With r2SCAN+U, we obtain for CaLaMnSbO6 [Pc] an E_form of -2.74 eV per atom.

With r²SCAN, we obtain for EuYIn (0001) [P6_3/mmc] a work function Φ of 2.41 eV.

Calculations on BiICl2 [C2/m] with HSE yield a calculated bandgap energy of 3.35 eV.

With HSE, we obtain for CuInSeS [Cc] a calculated Eg^dir of 1.08 eV, a calculated band gap in the presence of spin-orbit coupling of 1.05 eV, a mass per unit volume of 5.19 g/cc and a signed distance to the hull of all other phases (positive above) of 3 meV atom⁻¹. When CuInSeS (I-42d) is measured, the band gap is 1.25 eV (powder, diffuse reflectance). When CuInSeS (alloy, I-42d) is measured, the band gap is 1.2 eV.

Calculations on TaTc (211) [Pm-3m] with r²SCAN yield a work function Φ of 3.90 eV.

Calculations on Bi23Ge2SbO40 [P1] with r2SCANh yield a calculated band gap in the presence of spin-orbit coupling of 3.24 eV, a mass per unit volume of 9.03 g/cc and a signed distance to the hull of all other phases (positive above) of 5 meV atom⁻¹.

Calculations on W3Si4 [I4/mmm] with r2SCAN+rVV10 yield a volume per atom of 13.7 Å³ per atom.

Calculations on Mg2Ga [P-62c] with r²SCAN yield a mass per unit volume of 3.33 g/cc, a signed distance to the hull of all other phases (positive above) of -3 meV atom⁻¹, an atomization energy per atom of 2.24 eV per atom and a density of states at the Fermi level of 0.29 per eV per atom. Measurements on it find a density of 3.25 g/cm³ (single crystal, X-ray density).

Calculations on PtGeTe [P2_13] with r²SCAN yield an elastic shear modulus of 74 GPa and a Young's modulus of elasticity of 185 GPa.

Calculations on Ba24TiNb15O64 [R3m] with r²SCAN (remark: the magnetic order is undecided) yield a largest atom-resolved magnetic moment of 0.32 Bohr magnetons, a saturation magnetic polarisation Js of 0.01 T and an absolute value of the spin polarization at EF of 99 %.

With DD-r2SCANH with spin-orbit coupling, we obtain for Ag2MgGeO4 [I-4] a calculated bandgap energy of 2.89 eV.

With r2SCAN+rVV10, we obtain for the (101) surface of KAu2Zn2 [I4/mmm] a work function Φ of 2.53 eV.

With r²SCAN, we obtain for Nb4MoC4 [I4/m] an elastic shear modulus of 179 GPa and a Young's modulus of elasticity of 438 GPa.

With r2SCAN+rVV10, we obtain for InSnTe2 [R-3m] an elastic shear modulus of 17 GPa and a Young's modulus of elasticity of 45 GPa.

Calculations on the (11-20) surface of Zn3AlAsS3 [R3m] with r²SCAN yield a valence band maximum below the vacuum level of 5.77 eV.

With r2SCAN+rVV10, we obtain for OsSb2 (osmium diantimonide) [Pnnm] a volume per atom of 21.5 Å³ per atom. As measured, it has a volume of 21.24 Å³/atom (298 K, diffraction).